First-principles data

Crystal & Symmetry & System & lab value & Theory & Formation energy per atom [eV per atom] \\
\hline
CaGa & Cmcm & - & - & DFT-r2SCAN & -0.5 \\
CaMg$_{9}$Al$_{3}$ & No. 12 & - & - & DFT-r2SCAN & -0.1 \\
NaReO$_{4}$ & No. 14 & - & NaReO4 (I41/a): formation enthalpy = -1042 kJ/mol (298.15 K) & r2SCAN+rVV10 & -2.0 \\
Fe$_{4}$Al$_{3}$Ge & No. 47 & - & - & DFT-r2SCAN & -0.1 \\
Cs$_{2}$(N$_{3}$)Cl & No. 127 & - & - & r2SCAN+rVV10 & -0.9 \\
Sr$_{2}$Pt$_{3}$Si$_{5}$ & No. 72 & - & - & DFT-r2SCAN & -0.8 \\
AlAsO$_{3}$ & No. 148 & - & - & DFT-HSE06 & -2.2 \\
Hf5Ga2C3 & R-3m & - & - & DFT-r2SCAN & -0.9 \\
TiMoC$_{2}$ & No. 166 & - & - & DFT-r2SCAN & -0.5 \\
SiSe$_{2}$ & No. 72 & - & formation enthalpy = -180 kJ/mol (298 K, thermochemical tables) & DFT-r2SCAN & -0.5 \\
CoSn & No. 198 & - & CoSn (P6/mmm): formation enthalpy = -7 kcal/mol, or -0.15 eV/atom (298 K) & DFT-r2SCAN & 0.2 \\
Ru4Al3Ge & Pmmm & - & - & DFT-r2SCAN & -0.6 \\
HfTi$_{5}$N$_{5}$ & No. 12 & - & - & DFT-r2SCAN & -1.8 \\
BaBi$_{2}$O$_{6}$ & No. 162 & - & - & r2SCAN+rVV10 & -1.5 \\
CaIr2Si2 & I4/mmm & no spin & - & DFT-r2SCAN & -1.0 \\
Ti$_{2}$VC$_{3}$ & No. 71 & - & - & DFT-r2SCAN & -0.8 \\
VCo$_{2}$Pt & No. 166 & - & - & DFT-r2SCAN & -0.2 \\
SrSiF$_{6}$ & No. 166 & - & - & r2SCAN+rVV10 & -3.9 \\
LiBaN & No. 62 & - & - & DFT-r2SCAN & -0.5 \\
FeO & No. 139 & - & FeO (Fm-3m): formation enthalpy = -272 kJ/mol (powder, tabulated thermochemical value) & r2SCAN+U & -1.4 \\
NiAlSi$_{2}$ & No. 64 & spin-unpolarized & - & DFT-r2SCAN & -0.2 \\
Cs$_{3}$AuPb$_{4}$ & No. 59 & - & - & DFT-r2SCAN & -0.4 \\
Mn2AlC & P63/mmc & - & - & DFT-r2SCAN & -0.2 \\
SeO$_{3}$ & No. 40 & - & SeO3 (P-421c): formation enthalpy = -166.9 kJ/mol, or -0.4325 eV/atom (298 K) & r2SCAN+rVV10 & -0.4 \\
BeAl$_{2}$SiN$_{4}$ & No. 82 & - & - & r2SCAN+rVV10 & -1.5 \\
Mn$_{3}$CoP$_{4}$ & No. 6 & - & - & DFT-r2SCAN & -0.5 \\
Ti$_{2}$Ta$_{3}$B$_{6}$ & No. 65 & - & - & DFT-r2SCAN & -0.9 \\
RbAg$_{2}$Cl$_{3}$ & No. 63 & - & - & r2SCAN+rVV10 & -1.2 \\
CuInSiS$_{4}$ & No. 82 & - & - & DFT-r2SCAN & -0.7 \\
chalcopyrite AgAlSe$_{2}$ & No. 122 & - & - & HSE06+D3 & -0.7 \\
V$_{2}$PdC & No. 194 & - & - & DFT-r2SCAN & -0.5 \\
MgAlH$_{5}$ & No. 20 & - & - & DFT-r2SCAN & -0.1 \\